Calculations on Ga$_{2}$AlN$_{3}$(11$\bar{2}$0) surface (P3m1) (9.5 Å film) with PBE yield a theoretical E$_{g}$^dir of 1.797 eV. As measured, Ga2AlN3 (alloy, P63mc) has a band gap of 4.09 eV (film, photoluminescence peak).
Calculations on the (010) surface of cotunnite (PbCl2) (Pnma) (6.7 Å film) with WC yield a theoretical E$_{g}$^dir of 2.717 eV. As measured, PbCl2 (Pnma) has a band gap of 4.86 eV (probably a direct gap, at an unstated temperature, from optical spectra, on microcrystals embedded in NaCl).
Calculations on GaAlN$_{2}$(010) surface (Cm) (7.9 Å film) with HSE06@PBE yield a theoretical E$_{g}$^dir of 3.507 eV.
With HSE06@PBE, we obtain for a two-dimensional structure of MoSeTe (R3m) (3 layers) (remark: doubtful: the step to a band edge, which was taken from another method's bands, may not hold here) a theoretical E$_{g}$^dir of 0.837 eV.